Simulation summary

In experiments on AlF3 (R-3c), the bulk modulus is 53.06 GPa (powder, 295 K, diamond-anvil X-ray diffraction). In experiments on AlF3 (trigonal, R-3c), the density is 3.1 g/cm³.
Q: What does r²SCAN give for β-aluminium fluoride?
A: The shear modulus is 67.3 GPa, the Young's modulus is 140 GPa, the Poisson ratio is 0.04, the density is 2.86 g/cm³, the hydrostatic bulk modulus is 48.2 GPa and the universal anisotropy index is 0.65.

Q: What does r²SCAN give for La2Pd3Sb (space group P63/mmc)?
A: The shear modulus is 20.6 GPa, the Young's modulus is 57.3 GPa, the Poisson ratio is 0.39, the density is 8.23 g/cm³, the hydrostatic bulk modulus is 82.5 GPa and the universal anisotropy index is 1.9.

Task: estimate the r²SCAN result for intermetallic Y₃Au₄Al₂ (space group C2/m, monoclinic).
Answer: shear modulus 40.3 GPa, Young's modulus 107 GPa, Poisson ratio 0.32, density 9.67 g/cm³, hydrostatic bulk modulus 95.9 GPa and universal anisotropy index 0.44

Task: estimate the r²SCAN+rVV10 result for Sr₆Bi₂ON (space group Fm3̄m, cubic).
Answer: shear modulus 32.5 GPa, Young's modulus 79.1 GPa, Poisson ratio 0.22, density 5.86 g/cm³, hydrostatic bulk modulus 46.6 GPa and universal anisotropy index 0.05